DFT results

F3 V1 (R-3c, rhombohedral); r2SCAN+U; V/N: 12.6 Å^3/atom; vs experimental value: volume 12.95 Å³/atom (diffraction)